Calculated properties

r2SCAN predicts that a (01-1) slab of Bi$_6$OsO$_{12}$ (P-1) has a surface energy of 0.29 J m-2.
r2SCAN gives Mn$_6$AlSi (P4/mmm) a mean atomic volume of 12.7 Å³/atom.
r2SCAN gives La$_3$InTe$_6$ (P-1) an ε$_{elec}$ from r2SCAN of 10.66.
r2SCAN gives B2 HfRu (Pm-3m) a magnetic moment per atom of 0.00 μB per atom.
r2SCAN gives Pt2AgCd4 (R-3m) an incompressibility of 106 GPa.
r2SCAN predicts that PuNi3-type ThFe3 (R-3m) has a mean atomic volume of 16.4 Å³/atom. When it is measured, the volume is 16.27 Å³/atom (diffraction).
r2SCAN+rVV10 predicts that the (110) surface of Bi2TiO5 (Cmc21) has a surface energy of 0.98 J m-2.
the Boltzmann equation for a metal (r2SCAN, scaled by Ziman's formula, with PBEsol's spin-orbit correction) predicts that BaIrSi (P4/nmm) has an electrical resistivity due to phonon scattering at 77 K in the Ziman approximation, using r2SCAN with any correction for spin-orbit interaction of 8.64 micro-ohm cm.
PBEsol, with HSE06's band energies predicts that SrCu$_2$O$_2$ (I4$_1$/amd) (carriers: both) has a μ$_e$ (best axis, full e–ph matrix elements) of 120 cm²/(V s), an in-plane (basal) mobility of electrons in a uniaxial crystal of 120 cm²/(V s), a μ$_e$ ∥ c in a uniaxial crystal of 110 cm²/(V s), an n-type weighted mobility μ$_n$(m$_d$*/m$_0$)^(3/2) of 24 cm²/(V s), an electron momentum scattering time of 24 fs and a magnitude of the Seebeck coefficient at an electron concentration of 10¹⁸ cm⁻³ in that model of 350 μV/K.
r2SCAN predicts that a (112) slab of ZrNbSi (Pnma) has a workfunction of 3.94 eV.
HSE06 predicts that Zn$_2$TiON$_2$ (Cmc2$_1$) has a valence-band N$_v$*K* at the HSE06 level of 2.0, a m$_h$* in the lightest direction (HSE06) of 0.87 m_0, a HSE06 hole effective mass along the heaviest direction of 6.61 m_0, a min[E$_{VB1}$(k) − E$_{VB2}$(k)] for the top two valence bands near the VBM (HSE06) of 0.25 eV, an assured valence-band Fermi surface complexity factor N$_v$*K* from HSE06 of 2.0 and an assured DOS mass m$_d$* for holes from HSE06 of 2.43 m_0.
Boltzmann equation in r2SCAN+U, with Bi's mass set to 138.9 gives Bi$_2$MgMnO$_6$ (R3) (temperature: 300, grain: 50, mass of: Bi, mass: 138.9) (remark: without scattering by spins) a lattice thermal conductivity along the b axis at 300 K (BTE, r2SCAN+U) with the atomic mass of one element modified of 3.93 W/m·K, a lattice thermal conductivity along the c axis at 300 K (BTE, r2SCAN+U, one element's mass altered) of 4.06 W/m·K and a mean LTC at 300 K and 50 nm grain size from BTE calculations in r2SCAN with a Hubbard U correction after changing one element's atomic mass of 2.16 W/m·K.
r2SCAN+rVV10 predicts that Li2Cr2(PO4)3 (P-1) (remark: the magnetic order is undecided) has a magnetic moment per atom of 0.26 μB per atom.
phonons at Γ and the response to a field (r2SCAN) predicts that half-Heusler TaRuSb has a static dielectric constant used in AMSET of 29.7 and an effective PO phonon energy ħω_PO of 35 meV.
r2SCAN predicts that a (01-12) slab of TmIn(BO$_3$)$_2$ (R-3) has a surface energy of 1.18 J m-2.
r2SCANh predicts that CdZnGe$_2$P$_4$ (I-4) has a high-frequency relative permittivity of 9.94, a wavenumber of the lowest optical phonon at the Γ point of 81 cm^-1 and a wavenumber of the highest vibrational mode at the Brillouin zone center with TO–LO splitting of 408 cm^-1.
Boltzmann equation in r2SCAN+rVV10, with Pt's mass set to 79 predicts that 1T-platinum diselenide (temperature: 300, mass of: Pt, mass: 79.0) (remark: without scattering by electrons) has a b-direction κ$_{ph}$ at 300 K from the Peierls–Boltzmann equation at the r²SCAN level, with one element assigned a different atomic mass of 50.93 W/m·K and a c-axis lattice thermal conductivity at 300 K from the Boltzmann transport equation in r2SCAN with the atomic mass of one element altered of 3.82 W/m·K.
r2SCAN gives Ba$_3$CrSe$_5$ (P6$_3$/mcm) an energy width ΔE of the transparent range above the lowest plasmon resonance of 0.00 eV, a bandwidth of hyperbolic dispersion of 1.14 eV, a C* of 4, a CIELAB lightness of 55, an a* (CIE 1976 L*a*b*) of -3 and a CIE 1976 colour parameter b* of 3.
r2SCAN+U with independent particles and r2SCAN+U's gap, where absorption reaches 1 per μm gives Mg3Mo2O7 (Cc) (remark: by direct transitions alone, 0.18 eV above the indirect gap) an optical absorption edge taken at α = 1 μm⁻¹ of 1.20 eV.
r2SCAN, with a core hole gives Pu$_3$Al (Pm-3m) a mean E$_B$(Al 2p3/2) with the core hole included of 71.30 eV and a largest Al 2p3/2 core-level shift between any two sites of 0.00 eV.
r2SCAN+rVV10 gives BaCaZn (P4/nmm) a calculated band-gap energy of 0.00 eV.
derived from displacements and Berry phases for the dielectric response (r2SCAN+U) predicts that beta-copper tetraborate has a lowest polar transverse optical phonon frequency ω$_{TO}$ of 171 cm^-1.
phonons alone in PBEsol, with the spins held in order, at 300 K gives Fe$_2$Co$_2$Ge (R-3m) an electron mean free path due to electron-phonon scattering at 300 K of 16.4 nm and a resistivity due to electron-phonon scattering at 300 K of 7.59 micro-ohm cm.
r2SCAN+rVV10 gives RbTlTiO$_3$ (Cmcm) a mean atomic volume of 18.7 Å³/atom.
a thermal average over PBEsol's bands (fitted to HSE06's) predicts that stannite-type CuZn$_2$InS$_4$ has a m*$_{cond}$ (electrons, HSE06 bands) of 0.202 m_0.
r2SCAN, with independent particles predicts that Sc$_4$ZnS$_2$ (I4/mmm) has a film k at 193 nm of 1.70, a film n at 193 nm of 1.58 and a thickness needed to block 193 nm light to OD 3 of 64 nm.
r2SCAN gives Ba2Hf7O16 (R-3) an ε$_{elec}$ from r2SCAN of 4.36.
r2SCAN gives C (Fd-3m) a magnetic moment per atom of 0.00 μB per atom.
r2SCAN gives Ti$_2$SiC (P6$_3$/mmc) a formation energy per atom of -0.86 eV/atom.
HSE06 predicts that Ba$_2$GaGeP (P2$_1$/m) has a formation energy per atom of -0.81 eV/atom.
HSE06 predicts that defect chalcopyrite HgIn$_2$Te$_4$ has an electron complexity factor (HSE06) of 0.9, a HSE06 conduction-band effective mass in the light-mass direction of 0.10 m_0, an effective mass m* of electrons along the axis of largest mass from the HSE06 hybrid functional of 0.14 m_0, a smallest HSE06 direct gap between the first and second conduction bands near the band edge of 0.94 eV, an assured electron Fermi-surface complexity factor N$_v$*K* at the HSE06 level of 0.9 and an assured m*$_{DOS}$,e (HSE06) of 0.11 m_0.
r2SCAN gives nickel monoboride (Cmcm) a λ⟨ω²⟩ (r2SCAN, with any SOC correction) of 456 meV² and a r2SCAN logarithmically averaged phonon energy ħω_log, with the spin-orbit coupling correction if any of 32.4 meV.